NbTi3C4 in R-3m, -2% biaxial strain in the (0001) plane / GFN1-xTB (tight binding) / strain energy 11.35 meV per atom / half-trace of the in-plane stress tensor (compression negative) -10.21 GPa
BiIn2GaO6 in R3 / PBE / ΔHf -1.5 eV atom⁻¹
indium(III) antimonide, -2% uniaxial strain along [110] / MACE-MPA-0 (machine-learned potential) / mean atomic volume 36 Å³ per atom; vs measured: unstrained InSb (F-43m): volume 34.12 Å³/atom (diffraction)
In5AlN6 in P3m1 / PBE / a-axis lattice constant 3.504 angstrom / cell length c 17.11 angstrom / D_calc 6.254 g/cm3 / average nearest-neighbor distance ⟨dNN⟩ 2.107 angstrom
cubic perovskite calcium titanium oxide, at 16 GPa / LDA / computed bandgap energy 1.9 eV; vs measured: CaTiO3 (orthorhombic, Pnma) at ambient pressure: band gap 3.6 eV
Fe3GaB in Pm-3m, on the lattice of Fe3GaN / PBEsol (remark: doubtful) / net magnetic moment μ 0.8 μB/atom
aluminum arsenide / GW (G₀W₀@PBE) / computed bandgap energy 2.1 eV; vs measured: band gap 2.16 eV (cubic, indirect)
TaRhIrCo in Pmmm / revPBE / computed bandgap energy 0.0 eV
Ta2NbN3 in Pmm2 / PET-OMat-S (machine-learned potential) / ΔHf -1.1 eV atom⁻¹
Hf3Zr2S5Te5 in P3m1, +1% biaxial strain in the (0001) plane / r2SCAN+D3(BJ) (remark: doubtful) / N(E) within ~0.4 eV of EF 0.147 states/eV per atom
SnWO5 in Cm, -0.75% biaxial strain in the (001) plane / r2SCAN (remark: doubtful: the cell may not be fully relaxed) / average electron effective mass 1.74 m_e
CaMgHfGe2 in Cmmm, +1% biaxial strain in the (001) plane / MACE-MPA-0 (machine-learned potential) / mean atomic volume 21 Å³ per atom
Ba4GeBr4 in P-43m / PET-OMat-S (machine-learned potential) / elastic stiffness coefficient c11 25.57 GPa / elastic stiffness coefficient c12 20.53 GPa / elastic stiffness coefficient c44 -2.24 GPa
InBP2 in P-4m2, +3% biaxial strain in the (001) plane / PBE / lattice strain Δd/d0 of the (001) planes -1.992 %
AuAg12In3 in Pmmm, +0.8% uniaxial strain along [010] / PET-OMAD-S (machine-learned potential) / mean atomic volume 17 Å³ per atom
Cr3NiAl2C in Fd-3m / PBE / maximum local spin moment 1.130 μ_B
cobalt in Im-3m / r2SCAN / net magnetic moment μ 1.9 μB/atom; vs measured: saturation moment per atom 1.41 μB (bcc)
Al4ZrC4 in P-3m1, -3% uniaxial strain along [1-100] / PBE / mean atomic volume 12 Å³ per atom
TiNiSi4 in R-3m, +1% uniaxial strain along [11-20] / PBEsol / cell length c 22.60 angstrom / D_calc 4.179 g/cm3 / average nearest-neighbor distance ⟨dNN⟩ 2.351 angstrom / min. Ti–1NN distance 2.576 angstrom / longest Ti–neighbour distance in the first coordination sphere 2.735 angstrom / average transverse strain -0.307 %
Ba2TiSnO6 in P4/mmm, +1% biaxial strain in the (001) plane / PBEsol0 / computed minimum direct band gap 4.148 eV
γ-silicon nitride / mBJ / computed minimum direct band gap 4.724 eV; vs measured: band gap 4.8 eV (cubic spinel, powder, soft X-ray absorption and emission spectroscopy)
PtPdSi2 in Pmn21, -1.6% biaxial strain in the (001) plane / LDA / a-axis lattice constant 3.471 angstrom / cell length b 5.453 angstrom / cell length c 6.055 angstrom / D_calc 10.37 g/cm3 / average nearest-neighbor distance ⟨dNN⟩ 2.406 angstrom / min. Pt–1NN distance 2.411 angstrom
CsRbClI in R3m / LDA / mean atomic volume 41 Å³ per atom
Mg2GeSiN4 in Pc, +1.5% shear strain between [100] and [010] / r2SCAN / average electron effective mass 0.31 m_e
Ti4CoNiCu2 in P4mm, +3.6% biaxial strain in the (110) plane, other dimensions held / PBE / N(E) within ~0.2 eV of EF 0.936 states/eV per atom / spin polarization near EF -19.56 % / maximum local spin moment 1.156 μ_B / strain energy 32.00 meV per atom / half-trace of the in-plane stress tensor (compression negative) 9.481 GPa
yttrium tantalate in P-4m2 / PBE (remark: doubtful) / average electron effective mass 0.69 m_e
Ge8SSe7 in Pm / revPBE (remark: doubtful: it includes the strain energy of another functional's geometry) / ΔHf -0.2 eV atom⁻¹
Lu2ScInN4 in I-4m2, -2.25% biaxial strain in the (110) plane / MACE-MPA-0 (machine-learned potential) / strain energy 18.16 meV per atom / half-trace of the in-plane stress tensor (compression negative) -10.49 GPa
NaCuO in P4/mmm / PBE / D_calc 3.854 g/cm3 / average nearest-neighbor distance ⟨dNN⟩ 2.034 angstrom / a-axis lattice constant 3.485 angstrom / cell length c 3.638 angstrom / average Na-site bond length (2 nearest neighbors) 2.464 angstrom
ZrCu in P4/nmm / PBEsol / mean atomic volume 17 Å³ per atom
TlGaSeTe in P-6m2 / PET-MAD-S 1.6+D3(BJ) (machine-learned potential) / K0 28 GPa
Ru2ClBr5 in Amm2, -1.5% uniaxial strain along [100], other dimensions held / PBE / N(E) within ~0.2 eV of EF 0.703 states/eV per atom